Calculated properties

We ran RPBE on MoAl<sub>2</sub> (space group Cmmm, orthorhombic) and found that its V/N is 15.4 Å^3/atom.
When PtTe<sub>2</sub> (space group P-3m1, trigonal) is calculated with PBE+D3(BJ), the V/N is 24.1 Å^3/atom. In the lab, it shows a volume of 24.43 Å³/atom (diffraction).